Simulation summary

crystal, symmetry, case, method, remark, result, experiment
LiTaO2, P63/mmc, -, r2SCAN meta-GGA, -, net magnetic moment 0.00 μB/atom, -
zinc tin selenide (Zn2SnSe4), I-4, -, r2SCAN meta-GGA, -, formation energy -0.65 eV/atom, -
Ga2SeS, P-3m1, -, r2SCAN+D4, -, volume 23.1 Å³/atom, -
La-Mg-Ir compound LaMg5Ir2, Immm, -, r2SCAN meta-GGA, -, net magnetic moment 0.00 μB/atom, -
(211) Fe5Ge2B surface, I4/mcm, -, r2SCAN meta-GGA, -, surface energy 1.30 J/m2, -
antiperovskite Mn4N, -, -, r2SCAN meta-GGA, -, volume 12.5 Å³/atom, volume 11.57 Å³/atom (diffraction)
zinc zirconium niobium oxide (ZnZrNb2O8), C2/c, (010) face, r2SCAN meta-GGA, -, surface energy 0.62 J/m2, -
rhodium zinc antimonide (Rh4Zn3Sb), I4/mmm, -, r2SCAN meta-GGA, -, root-mean-square Fermi velocity 8.28 10⁵ m/s; plasma frequency along a 4.60 eV; plasma frequency along b 4.60 eV; plasma frequency along c 4.60 eV, -
cadmium zinc sulfide (CdZn3S4), P-43m, "bands: hse06, direction: fastest, kelvin: 300, field: 100, length: 50, deformation: 1.6", "ensemble Monte Carlo (on r2SCAN's valleys corrected by HSE06, with an input set by hand)", with an input chosen by hand, mean velocity of electrons over their first 50 nm at 100 kV/cm 2.11 10⁷ cm/s; electron mobility along the field by Monte Carlo 470 cm²/(V s), -
BaGe7N10, Pc, -, r2SCAN meta-GGA, -, net magnetic moment 0.00 μB/atom, -
(01-12) 1:2 ordered perovskite Ba3CoNb2O9 surface, -, -, r2SCAN meta-GGA, -, surface energy 0.92 J/m2, -
(101) Be5Te3Se2 surface, C2, -, r2SCAN+rVV10, -, ionization energy 5.77 eV, -
(101) CsIOF4 surface, Pnma, -, r2SCAN+rVV10, -, surface energy 0.20 J/m2, -
cheremnykhite (Pb3Zn3V2TeO14), -, -, "r2SCAN+rVV10 with the gap of HSE06, with independent particles", -, film's extinction coefficient k at 248 nm 0.42; film's refractive index n at 248 nm 2.78, -
Mg-Co-Ni compound MgCoNi, Amm2, -, r2SCAN meta-GGA, -, largest atomic moment 1.87 μB; magnetisation 0.60 T; size of the spin polarisation at Fermi level 41 %; lead of parallel spins over the best other order 21 meV per magnetic atom, -
scandium oxide (ScO2), C2/m, -, r2SCAN meta-GGA, -, static dielectric constant 12.6, -
Ba2TiOF6, C2/m, -, r2SCAN+U+rVV10, -, bulk modulus 62 GPa, -
akimotoite (MgSiO3), R-3, -, r2SCAN meta-GGA, -, formation energy -2.96 eV/atom, "formation enthalpy -1486.6 kJ/mol (ilmenite, 298.15 K)"
niobium vanadium carbide (Nb2VC2), R-3m, (01-15) face, r2SCAN meta-GGA, -, surface energy 2.04 J/m2, -
Ba3Ir2O9, R-3c, "temperature: 100, grain: 150", Boltzmann equation in r2SCAN, -, "mean width of the phonons, as a share of their frequency, at 100 K by the Boltzmann equation in r2SCAN 0.55 %; share of the lattice thermal conductivity that is tunnelling between modes at 100 K by the Boltzmann equation in r2SCAN 1.87 %", -
Ta-Ru compound Ta2Ru, I4/mmm, "wavelength: 633, thickness: 10", "PBEsol, from the optical spectrum", -, plasma energy of the free electrons 5.75 eV, -
CaMnPF, P4/nmm, -, HSE06 with independent particles, -, electronic permittivity by independent particles on HSE06's bands 6.58; absorption coefficient at 193 nm on HSE06's bands 92.34 per μm, -
Sc4Ir2Pd, R-3m, -, fully quasi-harmonic phonons in HSE06 (with r2SCAN's k-mesh correction), -, mean linear thermal expansion at 300 K in the full quasi-harmonic approximation by HSE06 10.0 10⁻⁶/K, -
lithium thulium sulfide (Li3TmS3), R-3, -, HSE06 hybrid DFT, -, density 3.62 g/cm³; energy above competing phases 21 meV/atom, -
Mg2Cd3TeS4, I-4m2, -, r2SCAN+rVV10, -, density 4.16 g/cm³; energy above competing phases 51 meV/atom; cohesive energy 3.29 eV/atom, -
strontium aluminum germanide (Sr3Al2Ge2), Immm, -, r2SCAN meta-GGA, -, shear modulus 33 GPa; Young's modulus 79 GPa, -
Mg2Pd4AlSn, R-3m, (11-20) surface, r2SCAN meta-GGA, -, work function 4.33 eV, -
lanthanum scandium oxide (LaSc2O4), Cmcm, -, "r2SCAN, for the best-conducting or the mean polarisation", -, photon energy at which transitions between bands give an ε2 of 1 for the best-conducting or the mean polarisation 0.48 eV; energy of the lowest plasmon for the best-conducting or the mean polarisation 1.95 eV, -
ThNF, R-3m, -, r2SCAN meta-GGA, -, formation energy -3.13 eV/atom, -
scandium gallium nitride (ScGaN2), Pmc2_1, -, Boltzmann equation in the hybrid HSE06, -, "share of the lattice thermal conductivity that is tunnelling between modes at 300 K by the Boltzmann equation in HSE06 0.33 %; ratio of the best direction's lattice thermal conductivity to the worst's at 300 K by the Boltzmann equation in HSE06 1.36; lattice thermal conductivity in its worst direction at 300 K by the Boltzmann equation in HSE06 37.05 W/(m K); mean width of the phonons, as a share of their frequency, at 300 K by the Boltzmann equation in HSE06 0.67 %; mean lattice thermal conductivity in HSE06 at 300 K 45.8 W/(m K)", -
Lu-Y compound Lu2Y, R-3m, -, r2SCAN meta-GGA, -, formation energy 0.04 eV/atom, -
(100) ReO3-type AlF3 surface, -, alternate slab termination, r2SCAN+rVV10, may be polar, surface energy 2.96 J/m2, -